First-principles data

HSEsol predicts that In2AlP2Bi (P3m1, No. 156) has a calculated electronic band gap of 0.00 eV. r²SCAN gives TaPbSe2 (P-6m2, No. 187) (-2% uniaxial deformation along [11-20]) a volume per atom of 24.2 Å³ per atom. As measured, unstrained TaPbSe2 (P-6m2) has a volume of 23.96 Å³/atom (diffraction). GGA-PBEsol gives In3GaSe4 (Cmmm, No. 65) (remark: without LO-TO splitting) a maximum zone-center phonon frequency (no LO-TO splitting) of 146 1/cm. optB88-vdW gives Cd2SeTe (P-4m2) a lowest q = 0 optical phonon frequency ν_opt (minus sign if imaginary) of 24.78 1/cm. PET-MAD-S 1.6 (machine-learned potential) predicts that NaIO2F2 (Cmcm, No. 63) (+2.4% biaxial strain parallel to (010), zero out-of-plane strain) has an E_strain of 4.740 meV atom⁻¹ and a ⟨σ∥⟩ (tension positive) of 1.882 GPa. r²SCAN predicts that Na3V6N11 (P4bm, No. 100) (-1% uniaxial deformation along [100]) has a unit cell dimension c of 5.108 Å, a volumetric mass density of 3.171 g cm⁻³, a mean nearest-neighbour (NN) spacing of 1.903 Å, a shortest N–neighbor distance in the first coordination shell of 1.756 Å, a longest N–neighbour distance in the first coordination sphere of 1.864 Å and a ⟨ε⊥⟩ of 0.324 %. WC predicts that TaNbW2S4Se4 (P-6m2, No. 187) (under biaxial strain of -0.8% in the (0001) plane) (remark: doubtful: it includes the strain energy of another functional's geometry) has an E_strain of 3.492 meV atom⁻¹. GGA-PBEsol gives tantalum mononitride (P-62m, No. 189) (under biaxial strain of -1% in the (0001) plane) a calculated electronic band gap of 0.00 eV. In the lab, unstrained TaN (ε, hexagonal, P-62m) shows a band gap of 0 eV (a metal, no gap). MACE-MPA-0 (machine-learned potential) predicts that ThRh (Cmcm, No. 63) has a bulk modulus B of 116 GPa. GGA-PBE gives SmMnCo3B (P6/mmm, No. 191) a volume per atom of 12.8 Å³ per atom. PET-MAD-S 1.6 (machine-learned potential) predicts that zinc blende aluminium phosphide has a GH of 47.76 GPa, a Young's modulus (Voigt–Reuss–Hill average) of 119.4 GPa, an elastic constant C11 of 122.4 GPa, an elastic constant C12 of 58.39 GPa, an elastic constant C44 of 62.46 GPa and an isotropic Poisson ratio (VRH) of 0.250. SevenNet-0+D3(BJ) (machine-learned potential) predicts that B2NP (Cm, No. 8) (remark: without LO-TO splitting) has a maximum zone-center phonon frequency (no LO-TO splitting) of 1145 1/cm. GGA-PBEsol predicts that MgZrTa2O8 (Cm, No. 8) (remark: doubtful: it includes the strain energy of another functional's geometry) has an E_f of -2.97 eV per atom. GGA-PBEsol gives orthorhombic magnesium metasilicate perovskite (+1.5% uniaxial deformation along [100]) a cell parameter a of 5.018 Å, a b-axis length of 6.890 Å, a unit cell dimension c of 4.775 Å, a volumetric mass density of 4.038 g cm⁻³, a mean nearest-neighbour (NN) spacing of 1.847 Å and a shortest Si–neighbor distance in the first coordination shell of 1.802 Å. Measurements on MgSiO3 (Pnma) find a = 4.932, b = 6.899, c = 4.775 Å (diffraction, on the paper's own axes). Measurements on unstrained MgSiO3 (orthorhombic perovskite, Pnma) find a density of 4.108 g/cm³. LDA gives MoWSSe3 (P3m1, No. 156) (-1.5% uniaxial deformation along [0001]) (remark: doubtful) a me* of 0.55 m0. PET-OMat-S (machine-learned potential) predicts that Ti2SiN (R-3m, No. 166) has a GH of 39.95 GPa, a Young's modulus (Voigt–Reuss–Hill average) of 110.8 GPa, an elastic constant C11 of 230.7 GPa, an elastic constant C12 of 119.0 GPa, an elastic constant C13 of 129.3 GPa and an elastic constant C33 of 265.1 GPa. PET-OMat-S (machine-learned potential) predicts that GeSi7 (R3m) (+3% uniaxial strain along [0001]) has an E_strain of 9.366 meV atom⁻¹ and an applied uniaxial stress (σ > 0 for tension) of 4.826 GPa. TPSS gives PbInNH2 (P-6m2, No. 187) (remark: doubtful) a DOS within ~0.2 eV of EF of 0.132 states/eV per atom. LDA predicts that Ni8Ge3Si5 (Pm) (-2.25% biaxial strain in the (001) plane, other dimensions held) has a calculated electronic band gap of 0.00 eV. LDA predicts that In2SbAs (P4mm, No. 99) has a calculated electronic band gap of 0.00 eV. Measurements on InAs0.50Sb0.50 (alloy, zinc blende, F-43m) find a band gap of 0.11 eV (film, 5 K, magneto-infrared transmission). GGA-PBEsol gives SnBiSbSe4 (R3m) an E_f of -0.15 eV per atom. GGA-PBEsol predicts that GeSi3O8 (P3, No. 143) (+0.8% uniaxial deformation along [0001]) has a ⟨ε⊥⟩ of -0.308 %. GGA-PBE gives HfZrSn2O8 (C2/m, No. 12) a volumetric mass density of 6.872 g cm⁻³, a mean nearest-neighbour (NN) spacing of 2.094 Å, a cell parameter a of 9.741 Å, a b-axis length of 6.465 Å, a unit cell dimension c of 4.873 Å and an angle β between the conventional lattice vectors a and c of 90.49 °. r²SCAN gives MnSiN2 (Pna21) (+1% biaxial strain in the (010) plane, other dimensions held) an orientationally averaged effective hole mass (harmonic average) of 1.358 m0, a max. atomic spin moment ms of 4.286 μ_B, an E_strain of 2.773 meV atom⁻¹ and a ⟨σ∥⟩ (tension positive) of 4.321 GPa.